Experimentally, ZnTe (F-43m) has a Poisson's ratio of 0.3 and a longitudinal speed of sound of 3.8 km/s (298 K). According to DFT-PBEsol, hexagonal zinc telluride (P63mc) has an elastic constant C13 of 27.32 GPa, an elastic constant C33 of 99.86 GPa, an elastic constant C44 of 19.54 GPa, a Poisson's ratio (Hill average) of 0.296, a longitudinal speed of sound in a polycrystal of 3.783 km/s and a transverse speed of sound in a polycrystal of 2.034 km/s.
In the lab, unstrained BaF2 (Fm-3m) shows a = 6.19 Å. In the lab, unstrained BaF2 (cubic, Fm-3m) shows a density of 4.893 g/cm³ (298 K). According to DFT-PBEsol, cubic barium fluoride (Fm-3m) (-3% biaxial strain in the (111) plane) has a lattice constant a of 6.102 Å, a density of 5.137 g/cm³, a mean distance to the nearest neighbour of 2.624 Å, a shortest distance from F to its first shell of neighbours of 2.624 Å, a longest distance from F to its first shell of neighbours of 2.699 Å and a strain normal to the (111) plane of 2.904 %.
At the DFT-PBEsol level, cubic GaB3P4 (P-43m) shows a mean lattice thermal conductivity at 300 K of 91.91 W/(m K) and a mean lattice thermal conductivity at 300 K with a single isotope of each element of 100.4 W/(m K).
At the PBE+D3(BJ) level, hexagonal GaBNAs (P-6m2) (-1% biaxial strain in the (0001) plane) shows a bulk modulus of 82 GPa.
In the lab, unstrained MgH2O2 (brucite, P-3m1) shows a = 3.147, c = 4.769 Å and a density of 2.36 g/cm³. According to PBE+D3(BJ), brucite MgH2O2 (P-3m1) (+3% biaxial strain in the (0001) plane) has a lattice constant a of 3.248 Å, a lattice constant c of 4.534 Å, a density of 2.339 g/cm³, a mean distance to the nearest neighbour of 1.200 Å, a shortest distance from H to its first shell of neighbours of 0.966 Å and a longest distance from H to its first shell of neighbours of 0.966 Å.
At the DFT-r2SCAN level, trigonal Au2SnIn (P3m1) (remark: doubtful) shows a density of states within about 0.2 eV of the Fermi level of 0.362 states/eV per atom.
Experiment gives CaTiO3 (Pnma) a bulk modulus of 175 GPa (ultrasonic interferometry). According to PET-OMAD-S (machine-learned potential), rhombohedral calcium titanate (R-3) has a bulk modulus of 142 GPa.
As measured, TiAl (phase not stated) has a resistivity of 48.5 μΩ cm (fused sample). At the DFT-r2SCAN level, L10 titanium aluminide shows a resistivity at 300 K of 17.1 μΩ cm.
According to DFT-PBEsol, cubic Hf2CuAl (Fm-3m) (remark: doubtful) has a density of states within about 0.2 eV of the Fermi level of 0.372 states/eV per atom.
At the DFT-r2SCAN level, B2 MgY (Pm-3m) shows an electron-phonon coupling constant λ of 0.387 and an electrons' mean free path at 300 K of 4.069 nm.
According to PET-OMAD-S (machine-learned potential), Li2MgZnAs2 (P-4m2) has a bulk modulus of 53 GPa.
According to DFT-PBEsol, rhombohedral magnesium germanium nitride (R-3m) has an electron effective mass of 0.40 m_e.